{"formula": "HfZr₂Ti₃Nb₃Pd₃", "sg": "Cmm2", "xc": "PET-OMat-S (machine-learned potential)", "shear modulus (Hill average) [GPa]": 39.93, "Young's modulus (Hill average) [GPa]": 109.1, "highest zone-centre vibration of the computed cell [cm⁻¹]": 241.6, "energy of mixing from HfTiNbPd and ZrTiNbPd in the P4mm structure [meV/atom]": -0.253, "Poisson's ratio (Hill average)": 0.366, "longitudinal speed of sound in a polycrystal [km/s]": 4.727}
{"formula": "Y₂MnRu₃Si₄", "sg": "C222", "xc": "MACE-MPA-0 (machine-learned potential)", "shear modulus (Hill average) [GPa]": 61.81, "Young's modulus (Hill average) [GPa]": 160.1, "highest zone-centre vibration of the computed cell [cm⁻¹]": 381.5, "energy of mixing from YMn2Si2 and YRu2Si2 in the I4/mmm structure [meV/atom]": 10.79, "Poisson's ratio (Hill average)": 0.295, "longitudinal speed of sound in a polycrystal [km/s]": 5.759}
{"formula": "BaRuRhP2", "sg": "I-4m2", "xc": "MACE-MPA-0 (machine-learned potential)", "shear modulus (Hill average) [GPa]": 46.53, "Young's modulus (Hill average) [GPa]": 116.4, "elastic constant C11 [GPa]": 189.8, "elastic constant C12 [GPa]": 70.36, "elastic constant C13 [GPa]": 45.12, "elastic constant C33 [GPa]": 78.47}
{"formula": "Zn₂GaPN₄", "sg": "I4̄", "xc": "PET-MAD-S 1.6 (machine-learned potential)", "shear modulus (Hill average) [GPa]": 107.6, "Young's modulus (Hill average) [GPa]": 271.3, "elastic constant C11 [GPa]": 282.2, "elastic constant C12 [GPa]": 134.7, "elastic constant C13 [GPa]": 149.0, "elastic constant C33 [GPa]": 270.0}
{"formula": "Hg3S2Te", "sg": "P63mc", "xc": "PBEsol", "shear modulus (Hill average) [GPa]": 13.62, "Young's modulus (Hill average) [GPa]": 37.53, "elastic constant C11 [GPa]": 69.71, "elastic constant C12 [GPa]": 44.47, "elastic constant C13 [GPa]": 36.77, "elastic constant C33 [GPa]": 84.48}
{"formula": "Th3Te3H3IBr2", "sg": "Cm", "xc": "SevenNet-0+D3(BJ) (machine-learned potential)", "shear modulus (Hill average) [GPa]": 14.16, "Young's modulus (Hill average) [GPa]": 34.99, "Poisson's ratio (Hill average)": 0.235}
{"formula": "Sc₂NiAl", "sg": "P4/mmm", "xc": "PET-OMat-S (machine-learned potential)", "shear modulus (Hill average) [GPa]": 43.76, "Young's modulus (Hill average) [GPa]": 112.6, "elastic constant C11 [GPa]": 145.3, "elastic constant C12 [GPa]": 53.82, "elastic constant C13 [GPa]": 74.15, "elastic constant C33 [GPa]": 100.3}
{"formula": "ZrCo₃Si₂", "sg": "P6/mmm", "xc": "PET-OMat-S (machine-learned potential)", "shear modulus (Hill average) [GPa]": 117.8, "Young's modulus (Hill average) [GPa]": 293.7, "elastic constant C11 [GPa]": 338.6, "elastic constant C12 [GPa]": 97.68, "elastic constant C13 [GPa]": 120.8, "elastic constant C33 [GPa]": 396.1}
{"formula": "Lu₂AlSn₃O₆", "sg": "C2/m", "xc": "MACE-MPA-0 (machine-learned potential)", "shear modulus (Hill average) [GPa]": 50.65, "Young's modulus (Hill average) [GPa]": 132.0, "Poisson's ratio (Hill average)": 0.303, "longitudinal speed of sound in a polycrystal [km/s]": 4.861, "transverse speed of sound in a polycrystal [km/s]": 2.585, "elastic Debye temperature [K]": 347.7}
{"formula": "Ir4Sn3Pb5", "sg": "P-43m", "xc": "PBEsol", "shear modulus (Hill average) [GPa]": 29.88, "Young's modulus (Hill average) [GPa]": 82.13, "highest zone-centre vibration of the computed cell [cm⁻¹]": 153.0, "energy of mixing from IrSn2 and IrPb2 in the Fm-3m structure [meV/atom]": 19.17, "Poisson's ratio (Hill average)": 0.374, "longitudinal speed of sound in a polycrystal [km/s]": 3.380}
{"formula": "barium oxide", "sg": "F4̄3m", "experiment": "BaO (Fm-3m): Poisson's ratio = 0.297 (isotropic average of measured elastic constants); BaO (rock salt, Fm-3m): shear modulus = 36.7 GPa (280 K, adiabatic, Hill average of single-crystal constants, ultrasonic pulse)", "xc": "r2SCAN", "shear modulus (Hill average) [GPa]": 8.89, "Young's modulus (Hill average) [GPa]": 25.27, "energy relative to the P63/mmc structure [meV/atom]": 79.72, "Poisson's ratio (Hill average)": 0.420}
{"formula": "In₃PAsSb", "sg": "Cm", "xc": "r2SCAN", "shear modulus (Hill average) [GPa]": 28.06, "Young's modulus (Hill average) [GPa]": 71.98, "Poisson's ratio (Hill average)": 0.283, "Vickers hardness (empirical estimate) [GPa]": 4.236, "longitudinal speed of sound in a polycrystal [km/s]": 4.159, "transverse speed of sound in a polycrystal [km/s]": 2.289}
{"formula": "HfPt₂Ga", "sg": "P6₃/mmc", "xc": "PET-MAD-S 1.6 (machine-learned potential)", "shear modulus (Hill average) [GPa]": 66.47, "Young's modulus (Hill average) [GPa]": 176.9, "elastic constant C11 [GPa]": 282.2, "elastic constant C12 [GPa]": 144.2, "elastic constant C13 [GPa]": 113.3, "elastic constant C33 [GPa]": 262.8}
{"formula": "TaW₄Mo", "sg": "Cmm2", "xc": "MACE-MPA-0 (machine-learned potential)", "shear modulus (Hill average) [GPa]": 129.3, "Young's modulus (Hill average) [GPa]": 344.4, "Poisson's ratio (Hill average)": 0.332, "longitudinal speed of sound in a polycrystal [km/s]": 5.468, "transverse speed of sound in a polycrystal [km/s]": 2.745, "elastic Debye temperature [K]": 361.4}
{"formula": "LaY₃Se₈", "sg": "Cm", "xc": "PET-OMAD-S+D3(BJ) (machine-learned potential)", "shear modulus (Hill average) [GPa]": 17.21, "Young's modulus (Hill average) [GPa]": 47.05, "highest zone-centre vibration of the computed cell [cm⁻¹]": 275.8, "Poisson's ratio (Hill average)": 0.367, "longitudinal speed of sound in a polycrystal [km/s]": 3.804, "transverse speed of sound in a polycrystal [km/s]": 1.745}
{"formula": "TiTaWAl", "sg": "F4̄3m", "xc": "PBEsol", "shear modulus (Hill average) [GPa]": 61.52, "Young's modulus (Hill average) [GPa]": 166.7, "elastic constant C11 [GPa]": 234.1, "elastic constant C12 [GPa]": 169.2, "elastic constant C44 [GPa]": 94.24, "Poisson's ratio (Hill average)": 0.354}
{"formula": "TiTaMo₂", "sg": "Pmmm", "xc": "EAM (force field)", "shear modulus (Hill average) [GPa]": 85.22, "Young's modulus (Hill average) [GPa]": 224.2, "Poisson's ratio (Hill average)": 0.315, "longitudinal speed of sound in a polycrystal [km/s]": 5.470, "transverse speed of sound in a polycrystal [km/s]": 2.842, "elastic Debye temperature [K]": 371.6}
{"formula": "HfNiAl₅", "sg": "P4/mmm", "xc": "PET-OMat-S (machine-learned potential)", "shear modulus (Hill average) [GPa]": 60.54, "Young's modulus (Hill average) [GPa]": 152.8, "elastic constant C11 [GPa]": 200.9, "elastic constant C12 [GPa]": 40.79, "elastic constant C13 [GPa]": 73.26, "elastic constant C33 [GPa]": 189.3}
{"formula": "K₄SeS₃", "sg": "P3m1", "xc": "PET-OMAD-S (machine-learned potential)", "shear modulus (Hill average) [GPa]": 9.64, "Young's modulus (Hill average) [GPa]": 24.30, "highest zone-centre vibration of the computed cell [cm⁻¹]": 443.3, "energy of mixing from KS and KSe in the P63/mmc structure [meV/atom]": 5.629, "Poisson's ratio (Hill average)": 0.260, "longitudinal speed of sound in a polycrystal [km/s]": 3.601}
{"formula": "CsNa₂As", "sg": "R3̄m", "xc": "PET-MAD-S 1.6 (machine-learned potential)", "shear modulus (Hill average) [GPa]": 9.46, "Young's modulus (Hill average) [GPa]": 23.12, "elastic constant C11 [GPa]": 49.01, "elastic constant C12 [GPa]": 8.30, "elastic constant C13 [GPa]": 1.15, "elastic constant C33 [GPa]": 19.75}
{"formula": "Sc3InYN5", "sg": "R3m", "xc": "PET-OMAD-S (machine-learned potential)", "shear modulus (Hill average) [GPa]": 122.8, "Young's modulus (Hill average) [GPa]": 301.5, "elastic constant C11 [GPa]": 364.7, "elastic constant C12 [GPa]": 102.9, "elastic constant C13 [GPa]": 90.48, "elastic constant C33 [GPa]": 362.1}
{"formula": "Ba₂ZnCd", "sg": "P4/mmm", "xc": "PET-OMat-S (machine-learned potential)", "shear modulus (Hill average) [GPa]": 14.21, "Young's modulus (Hill average) [GPa]": 34.77, "elastic constant C11 [GPa]": 40.75, "elastic constant C12 [GPa]": 8.87, "elastic constant C13 [GPa]": 13.02, "elastic constant C33 [GPa]": 37.31}
{"formula": "Fr2Rb4IBr5", "sg": "C2/m", "xc": "PBEsol", "shear modulus (Hill average) [GPa]": 5.98, "Young's modulus (Hill average) [GPa]": 15.48, "highest zone-centre vibration of the computed cell [cm⁻¹]": 103.4, "energy of mixing from FrRb2Br3 and FrRb2I3 in the P-3m1 structure [meV/atom]": 3.073, "Poisson's ratio (Hill average)": 0.294, "longitudinal speed of sound in a polycrystal [km/s]": 2.239}
{"formula": "CdPb3Se2STe", "sg": "Cm", "xc": "PET-OMAD-S (machine-learned potential)", "shear modulus (Hill average) [GPa]": 9.67, "Young's modulus (Hill average) [GPa]": 25.85, "Poisson's ratio (Hill average)": 0.337, "longitudinal speed of sound in a polycrystal [km/s]": 2.332, "transverse speed of sound in a polycrystal [km/s]": 1.158, "elastic Debye temperature [K]": 124.1}